Simulation summary

Task: estimate the r2SCAN meta-GGA result for Sc2OsB2 (Immm).
Answer: density 7.83 g/cm³, energy above competing phases 85 meV/atom, cohesive energy 6.34 eV/atom and states at Fermi level 0.49 per eV per atom

Q: What does r2SCAN meta-GGA give for CsSbSe2 (R-3m)?
A: The volume is 33 Å³ per atom.
When CsSbSe2 (P21/c) is measured, the volume is 35.65 Å³/atom (diffraction).

Task: estimate the r2SCAN meta-GGA result for TeO2 (I212121).
Answer: density 5.29 g/cm³, energy above competing phases 260 meV/atom, cohesive energy 3.45 eV/atom and states at Fermi level 0.02 per eV per atom
Experimentally, TeO2 (P41212) has a cohesive energy of 3.495 eV per atom. Experimentally, TeO2 (paratellurite, P41212) has a density of 6 g/cm³ (293 K).

Q: What does r2SCAN meta-GGA give for PaO(IO4) (Pna21)?
A: The electronic permittivity is 5.34, the lowest optical vibration at Γ is 38 cm⁻¹, the highest vibration at Γ, with the longitudinal shift is 803 cm⁻¹, the mean frequency of the polar vibrations is 115 cm⁻¹ and the ions' part of the static permittivity is 34.8.

Q: What does a calculation of effective masses (r2SCAN on HSE06+D3's structure, without spin-orbit coupling) give for HfSe3 (P21/m)?
A: The mean hole mass is 0.53 mₑ, the density-of-states mass of the electrons is 1.57 mₑ, the electron mass in the lightest direction is 0.11 mₑ, the electron mass in the heaviest direction is 6.59 mₑ, the electrons' distance to the next band at their edge is 0.42 eV and the density-of-states mass of the holes is 1.35 mₑ.
Experimentally, HfSe3 (P21/m) has a hole mass of 0.27 m_e (along b, nano-ARPES).

Q: What does r2SCAN+rVV10 give for Ba2BiAs2 (Immm)?
A: The magnetic moment is 0.0 μB per atom.

Q: What does HSE06 hybrid DFT give for SrUO4 (strontium uranate) (Cmmm)?
A: The calculated least direct gap is 3.91 eV.

Task: estimate the r2SCAN meta-GGA result for sulvanite copper niobium sulfide.
Answer: density 4.14 g/cm³, energy above competing phases -60 meV/atom and cohesive energy 4.46 eV/atom

Task: estimate the optB86b-vdW result for Nb3WS8 (R3m).
Answer: volume 19 Å³ per atom

Q: What does r2SCAN with independent particles and optB86b-vdW's gap, where absorption reaches 1 per μm give for Ge3As2Te6 (R-3m) (remark: by direct transitions alone, 0.17 eV above the indirect gap)?
A: The photon energy at which absorption reaches 1 per μm is 0.40 eV.

Task: estimate the r2SCAN meta-GGA result for CdZn(SCN)4 (I-4).
Answer: volume 20 Å³ per atom

Q: What does r2SCAN meta-GGA give for PdB (P213)?
A: The volume is 12 Å³ per atom.

Task: estimate the r2SCAN meta-GGA result for Lu2W3O12 (Pbcn).
Answer: magnetic moment 0.0 μB per atom

Q: What does r2SCAN meta-GGA give for cubic CaMoO3?
A: The volume is 12 Å³ per atom.
When CaMoO3 (Pnma) is measured, the volume is 11.84 Å³/atom (diffraction).

Task: estimate the r2SCAN, for one domain at 0 K result for Na3TbCl6 (R3).
Answer: size of the longitudinal piezoelectric coefficient d along c 1.5 pC/N

Task: estimate the r2SCAN meta-GGA result for SrPd2As2 (P4/mmm).
Answer: formation energy -0.8 eV per atom